{"compound": "orthorhombic HfTi2Al", "space_group": "Cmcm", "method": "r2SCAN", "volume [Å³ per atom]": 17.9}
{"compound": "orthorhombic La3Ni2Zn9", "space_group": "Immm", "method": "r2SCAN", "volume [Å³ per atom]": 18.4}
{"compound": "tetragonal MgAg2Zn2", "space_group": "P4/mbm", "method": "r2SCAN", "volume [Å³ per atom]": 16.7}
{"compound": "orthorhombic SrGeBi", "space_group": "Cmcm", "method": "r2SCAN+rVV10", "volume [Å³ per atom]": 29.7}
{"compound": "orthorhombic Mg2Ir2In", "space_group": "Immm", "method": "r2SCAN", "volume [Å³ per atom]": 18.1}
{"compound": "orthorhombic Er3Fe2Ge3", "space_group": "Cmcm", "method": "r2SCAN", "volume [Å³ per atom]": 19.1}
{"compound": "trigonal Rb3NaPu2O9", "space_group": "P-3m1", "method": "r2SCAN", "volume [Å³ per atom]": 16.0}
{"compound": "monoclinic CoInNbS3", "space_group": "P2_1/m", "method": "r2SCAN", "volume [Å³ per atom]": 20.4}
{"compound": "triclinic K3Os(SO2)(CN)4·H2O", "space_group": "P-1", "experiment": "volume 15.71 Å³/atom (293 K, diffraction)", "method": "r2SCAN+rVV10", "volume [Å³ per atom]": 15.2}
{"compound": "rhombohedral Na3Tl4AgCl8", "space_group": "R-3m", "method": "r2SCAN+rVV10", "volume [Å³ per atom]": 26.1}
{"compound": "tetragonal Ti5MnIr4", "space_group": "P4/mmm", "method": "r2SCAN", "volume [Å³ per atom]": 14.5}
{"compound": "orthorhombic TiV3", "space_group": "Cmcm", "method": "r2SCAN", "volume [Å³ per atom]": 14.8}
{"compound": "monoclinic Fe2Pd5Pt4", "space_group": "P2/m", "method": "r2SCAN", "volume [Å³ per atom]": 14.9}
{"compound": "tetragonal BaSmFe2O5", "space_group": "P4/mmm", "method": "r2SCAN+U", "volume [Å³ per atom]": 13.1}
{"compound": "CaSc2Ni3", "space_group": "P4/mmm", "method": "r2SCAN", "volume [Å³ per atom]": 16.9}
{"compound": "monoclinic Na2Cu(AsO4)(CO3)", "space_group": "P2_1/m", "method": "r2SCAN", "volume [Å³ per atom]": 12.8}
{"compound": "trigonal Tl3AgAu2Cl9", "space_group": "P-3m1", "method": "r2SCAN+rVV10", "volume [Å³ per atom]": 25.4}
{"compound": "monoclinic Cs3TiS3", "space_group": "P2_1/c", "method": "r2SCAN+rVV10", "volume [Å³ per atom]": 33.9}
{"compound": "orthorhombic CsBeAsO4", "space_group": "Pna2_1", "experiment": "volume 15.20 Å³/atom (293 K, diffraction)", "method": "r2SCAN", "volume [Å³ per atom]": 15.4}
{"compound": "cubic TiWCr4", "space_group": "F-43m", "method": "r2SCAN", "volume [Å³ per atom]": 13.0}
{"compound": "orthorhombic MnSnSb", "space_group": "Fddd", "method": "r2SCAN", "volume [Å³ per atom]": 21.4}
{"compound": "rhombohedral HgInSCl", "space_group": "R3m", "method": "r2SCAN+rVV10", "volume [Å³ per atom]": 27.0}
{"compound": "TaNi7Pt4", "space_group": "P-1", "method": "r2SCAN", "volume [Å³ per atom]": 12.8}
{"compound": "tetragonal CaYSn6", "space_group": "P4/mmm", "method": "r2SCAN", "volume [Å³ per atom]": 26.2}
{"compound": "monoclinic ordered Mg0.5Zn0.5Rh3", "space_group": "C2/m", "method": "r2SCAN", "volume [Å³ per atom]": 13.9}
{"compound": "monoclinic Ba2Ru2P2N", "space_group": "C2/m", "method": "r2SCAN", "volume [Å³ per atom]": 20.5}
{"compound": "tetragonal Ce2TaIr4Si3", "space_group": "P-4m2", "method": "r2SCAN", "volume [Å³ per atom]": 17.7}
{"compound": "Rb4CaPu3O12", "space_group": "Im-3m", "method": "r2SCAN+U", "volume [Å³ per atom]": 16.0}
{"compound": "monoclinic MgMn2WO6", "space_group": "P2_1/c", "method": "r2SCAN+U", "volume [Å³ per atom]": 10.7}
{"compound": "Ta2MnAl3", "space_group": "P63/mmc", "method": "r2SCAN", "volume [Å³ per atom]": 15.2}
{"compound": "monoclinic C4H8N10O6", "space_group": "P2_1/c", "experiment": "volume 9.78 Å³/atom (173 K, diffraction)", "method": "r2SCAN+rVV10", "volume [Å³ per atom]": 9.1}
{"compound": "orthorhombic Y3Ir4P4", "space_group": "Immm", "method": "r2SCAN", "volume [Å³ per atom]": 17.2}